Computed values

Calculations on NaAgUSe₃ in No. 63 with r2SCAN+rVV10 yield a largest spin moment within a sphere of 2.00 μB and a best other order less best altermagnet of -15 meV per magnetic atom.
With r²SCAN, we obtain for ScTi2Pd2In3 in Amm2 a largest spin moment within a sphere of 0.63 μB, a mean spin splitting in the top 1 eV of filled states of 0.088 eV, a mean spin splitting in the bottom 1 eV of empty states of 0.066 eV and a largest spin polarisation of a current of 10 %.
With r²SCAN, we obtain for Ba₄ScIr₃O₁₂ in No. 166 a largest spin moment within a sphere of 0.45 μB.
With r²SCAN, we obtain for SrFeGa₃ in No. 221 a largest spin moment within a sphere of 1.89 μB.
With r2SCAN+U, we obtain for AgCrO2 in P2/c a largest spin moment within a sphere of 2.44 μB.
With r²SCAN, we obtain for Ti₃V₃Pt₂ in No. 155 a largest spin moment within a sphere of 0.84 μB.
Calculations on Li₂NiP₂O₇ in No. 4 with r2SCAN+U yield a largest spin moment within a sphere of 1.73 μB, a mean spin splitting in the top 1 eV of filled states of 0.022 eV, a mean spin splitting in the bottom 1 eV of empty states of 0.004 eV and a best other order less best altermagnet of 0.3 meV per magnetic atom.
With r2SCAN+U+rVV10, we obtain for Mn₃VCl₈ in No. 166 a largest spin moment within a sphere of 4.49 μB.
With r2SCAN+U, we obtain for Sc2AlCrO6 in R3 a largest spin moment within a sphere of 2.40 μB.
Calculations on Sc₄SiTe in No. 15 with r²SCAN yield a largest spin moment within a sphere of 0.34 μB.
With r2SCAN+U, we obtain for NaPuVCl₆ in No. 163 a largest spin moment within a sphere of 4.72 μB.
Calculations on CePd₂Al₃ in No. 191 with r²SCAN yield a largest spin moment within a sphere of 0.86 μB. In the lab, it shows an ordered moment of 0.47 μB (polycrystal, for Ce, neutron powder diffraction).
With r²SCAN, we obtain for Sc₆IrO₁₂ in No. 148 a largest spin moment within a sphere of 1.18 μB.
With r2SCAN+rVV10, we obtain for Cs₂YNpS₄ in No. 10 a largest spin moment within a sphere of 3.62 μB.
With r²SCAN, we obtain for HfFeAs in No. 129 a largest spin moment within a sphere of 2.70 μB.
With r²SCAN, we obtain for La4GeSb in P21/m a largest spin moment within a sphere of 0.18 μB.